Simulation summary

HSE06+D3(BJ)-ATM gives LaF3 (space group Pnma) a calculated bandgap of 9.65 eV. When LaF3 (P-3c1) is measured, the band gap is 11.2 eV (at an unstated temperature).
PBE predicts that carrollite (CuCo₂S₄) has a calculated bandgap of 0.00 eV. As measured, CuCo2S4 (Fd-3m) has a band gap of 0 eV (a metal, no gap).
RPBE gives TaWMoP₃ (space group P3m1) a calculated bandgap of 0.00 eV.
r2SCAN gives Pt6Si5 (space group P21/m) (-1% uniaxial strain along [010]) a calculated bandgap of 0.00 eV.